Calculated properties

AlTiZnGa (Pmmm) | HSE06 hybrid DFT | calculated energy band gap 0.0 eV
SnFBr (P4/nmm) | HSE06 hybrid DFT | calculated minimum vertical band gap 3.364 eV
In2Al2PAs3 (P-4m2) | PET-OMAD-S (machine-learned potential) | compression modulus 62 GPa
Rb2RuClBr5 (I4mm) | HSE06 hybrid DFT | total magnetic moment per atom 0.2 Bohr magnetons per atom
TaAu (P4/nmm), 2 + 2 superlattice | DFT (PBEsol) | ρ × λ parallel to the c axis 18.50 10⁻¹⁶ Ω m²
Cu3TaS3Se (R3m), in the Cu3VS3Se lattice | evGW0@r²SCAN | calculated energy band gap 2.8 eV
ZrRh2 (Fd-3m), in the ZrCo2 lattice | TM | calculated energy band gap 0.0 eV
Fe3Ga (Immm), +2% uniaxial strain along [010] | SCAN | calculated energy band gap 0.0 eV
RbNa2H2F (I4/mmm) | optB88-vdW | average volume per atom 18 A^3/atom
GaNH2 (P3m1) | PBEsol on HSE06 bands + SOC | electron mobility (directional average, 300 K) 230.3 cm²/Vs | electron mobility perpendicular to the c axis at 300 K 269.2 cm²/Vs | electron mobility along the c axis at 300 K 152.6 cm²/Vs | μh (300 K, directional average) 15.75 cm²/Vs | hole mobility μh along [001] at 300 K 0.102 cm²/Vs
delafossite ScCuO2 (R-3m), -2.4% [0001] uniaxial strain | vdW-DF-cx | ΔE vs. the undeformed cell 7.165 meV per atom | uniaxial stress σ (positive in tension) -7.365 GPa
NiAuIn4 (P4/mmm) | rSCAN (remark: doubtful) | electronic DOS in a window of about ±0.4 eV centered on the Fermi energy 0.392 states/eV per atom
KTl2TaO4 (Cm) | DD-RSH-CAM | calculated energy band gap 4.7 eV
SnVSe2Te2 (P3m1) | r²SCAN+rVV10 | E_form -0.3 eV/atom
Cs4BeSb2 (R-3m) | BEEF-vdW | lowest optical-branch frequency at the BZ center (negative for an imaginary mode) 24.08 cm^-1
HfNiSi2 (Pmn21) | r2SCAN meta-GGA | lattice constant a 3.829 Å | b lattice parameter 5.665 Å | c-axis length 5.130 Å | D_calc 8.754 g/cm^3 | average nearest-neighbor distance 2.442 Å
Cu2SnSiS4 (I-42m) | DFT (PBEsol) | average volume per atom 19 A^3/atom
L10 FePt | DFT (PBEsol) | total magnetic moment per atom 1.6 Bohr magnetons per atom [expt.: net moment = 1.7 μB/atom]
Nb2GaP (R-3m) | DFT (PBEsol) | E_form -0.5 eV/atom
RbKPb2S3 (Cm) | DFT-LDA | Debye temperature ΘD from the average sound velocity 154.4 K
D03 Fe3Si, uniaxially strained by -3.6% along [110], zero transverse strain | r²SCAN+rVV10 | total magnetic moment per atom 1.6 Bohr magnetons per atom [expt.: unstrained Fe3Si (Fm-3m): saturation moment per atom = 1.2 μB (saturation magnetization)]
GeTe (P63/mmc) | DFT (PBEsol) (remark: without LO-TO splitting) | highest-frequency Γ mode without LO–TO splitting 174 cm^-1 [expt.: GeTe (rhombohedral, R3m): highest zone-centre phonon = 122 cm⁻¹ (A1 mode, Raman)]
W2CrSe4Te2 (P3m1), -2.4% uniaxial strain along [0001] | rVV10 (remark: not the ground state; doubtful) | ΔE vs. the undeformed cell 2.359 meV per atom | uniaxial stress σ (positive in tension) -1.475 GPa
ZnSe | DD-r²SCANH | calculated minimum vertical band gap 2.676 eV [expt.: band gap = 2.8 eV (cubic)]